With r²SCAN, we obtain for Ca replacing Sc (site 3 of 3) in monoclinic ordered Sc₀.₇₅In₀.₂₅N (P2/c) (doped with 8.33% calcium) an a-axis length of 5.599 angstrom, a unit-cell edge length b of 6.457 angstrom, a lattice parameter c of 5.622 angstrom, an avg. dopant–NN distance (6 neighbors) of 2.352 angstrom and a volume change per atom of 1.553 %. Calculations on Hg substituting for In in zinc-blende InSb (F-43m) (25% Hg) with GGA-PBEsol yield an a-axis length of 6.487 angstrom, an avg. dopant–NN distance (4 neighbors) of 2.774 angstrom and a volume change per atom of -1.584 %. Calculations on orthorhombic O₄RuTi (Cmmm) with r²SCAN yield an a-axis length of 6.495 angstrom, a unit-cell edge length b of 6.600 angstrom and a lattice parameter c of 2.962 angstrom. Calculations on rhombohedral ordered In₀.₅Ga₀.₅P (R3̄m) with GGA-PBE yield an a-axis length of 3.788 angstrom and a lattice parameter c of 18.48 angstrom. Calculations on monoclinic ordered Ga₀.₄Al₀.₆As₀.₈Sb₀.₂ (Cm) with GGA-PBE yield an a-axis length of 7.147 angstrom, a unit-cell edge length b of 4.126 angstrom and a lattice parameter c of 17.01 angstrom. With GGA-PBE, we obtain for ZnHgSTe (R3m) an a-axis length of 4.317 angstrom, a lattice parameter c of 20.92 angstrom, a theoretical density of 6.279 g cm⁻³, a ⟨dNN⟩ of 2.493 angstrom and a minimum atomic pair distance r_min of 2.335 angstrom. Calculations on trigonal GeSi₅ (P3̄m1) with GGA-PBE yield an a-axis length of 3.904 angstrom and a lattice parameter c of 19.11 angstrom. Calculations on ZrPt2Se6 (P-3m1) with r²SCAN+D3(BJ) yield an a-axis length of 3.738 angstrom and a lattice parameter c of 16.72 angstrom. With GGA-PBE, we obtain for ZrPtSi (Pnma) an a-axis length of 6.647 angstrom, a unit-cell edge length b of 3.921 angstrom, a lattice parameter c of 7.604 angstrom, a theoretical density of 10.54 g cm⁻³, a ⟨dNN⟩ of 2.586 angstrom and a minimum atomic pair distance r_min of 2.492 angstrom. As measured, it has a = 6.597, b = 3.902, c = 7.54 Å (powder XRD, on the paper's own axes). Calculations on monoclinic Al₄Be₅Fe₂ (C2/m) with GGA-PBE yield an a-axis length of 7.552 angstrom, a unit-cell edge length b of 4.387 angstrom and a lattice parameter c of 7.830 angstrom. With GGA-PBE, we obtain for a nanosheet of ordered Ta₀.₅Nb₀.₅WS₄ an a-axis length of 6.549 angstrom, a unit-cell edge length b of 11.36 angstrom and a z_max − z_min of the atomic positions of 3.136 angstrom. Calculations on F replacing O in cubic CaO₄Rh₂ (Fd3̄m) (doped with 12.5% fluorine) with GGA-PBE yield an a-axis length of 9.027 angstrom, an avg. dopant–NN distance (4 neighbors) of 2.325 angstrom and a volume change per atom of 2.645 %.